Computed values

Crystal, Space group, System, Method, Result, measured
Na3NO3Se, No. 161, -, HSE06, computed smallest direct gap 4.054 eV, -
C20H18, No. 5, -, HSE06+D3, computed smallest direct gap 4.154 eV, -
2H-MoTe2, -, +3% [11-20]/[0001] shear strain, DD-r²SCANH, computed smallest direct gap 1.309 eV, unstrained MoTe2 (P63/mmc): smallest direct gap = 1.03 eV (room-temperature photoluminescence)
GaAlYN3, No. 44, lattice parameters set to YScGaN3 values, PBEsol, computed smallest direct gap 1.016 eV, -
Li3N, P6/mmm, -2.4% biaxial strain in the (0001) plane, GW (G0W0@PBE), computed smallest direct gap 1.994 eV, -
Ge4SeTe3, Pm, at 2 GPa, WC, computed smallest direct gap 0.325 eV, -
Ag3LiNaKP2, No. 160, lattice parameters set to KNaLiAu3P2 values, SOGGA11-X, computed smallest direct gap 2.718 eV; median ħω of optical transitions 5.279 eV, -
C6H11Cl3O2, No. 14, at a pressure of 4 GPa, DD-RSH-CAM, computed smallest direct gap 9.535 eV, -
WBi2O6, No. 41, "-4.5% equibiaxial strain in (001), other strain components zero", r²SCANh, computed smallest direct gap 2.981 eV, -
TiInCu2LiSe4, No. 111, -, HSE06, computed smallest direct gap 2.134 eV, -
GaIn3TeSe3, No. 160, -2.4% [11-20] uniaxial strain, TM, computed smallest direct gap 0.257 eV, -
S, Cmcm, -, DSH, computed smallest direct gap 2.351 eV; median ħω of optical transitions 4.661 eV, -
C6H4N2O4, No. 14, -, PBEsol+D3(BJ), computed smallest direct gap 2.364 eV, -
KLaHf2O6, Amm2, started as Cm, r²SCAN, computed smallest direct gap 4.328 eV, -
BaSi4O9, C2, -, PBEsol, computed smallest direct gap 4.577 eV, -
NiPt2Zr3Si3, No. 156, -, DD-RSH-CAM, computed smallest direct gap 1.569 eV, -
Ag2BiGaS4, I-42m, on the lattice of Ag2InGaS4, GW (G0W0@r²SCAN), computed smallest direct gap 2.037 eV, -
C4H3RuO4P, Cc, -, HSE06+D3, computed smallest direct gap 4.366 eV, -
molybdite (MoO3), -, -, vdW-DF-C09, computed smallest direct gap 2.728 eV, "MoO3 (orthorhombic alpha-MoO3, Pnma): smallest direct gap = 3.2 eV (nanostructure, diffuse reflectance spectroscopy)"
NbSn2AlO6, No. 38, -, PBEsol, computed smallest direct gap 1.467 eV, -
Al2CaP2, No. 166, -, HSE06, computed smallest direct gap 2.395 eV, -
C2H6Hg2O6S2, No. 15, at a pressure of 1.5 GPa, HSEsol+SOC, computed smallest direct gap 4.295 eV; hole eff. mass (directional harmonic avg.) 1.095 m0, -
InSiS3, No. 162, "uniaxial [1-100] strain of +3%, laterally clamped", HSE06+D3, computed smallest direct gap 2.869 eV; strain-induced change in total energy 6.961 meV/atom; uniaxial stress (tension positive) 3.333 GPa, -
C13H10N4O5, No. 5, -, r²SCAN-L, computed smallest direct gap 1.954 eV, -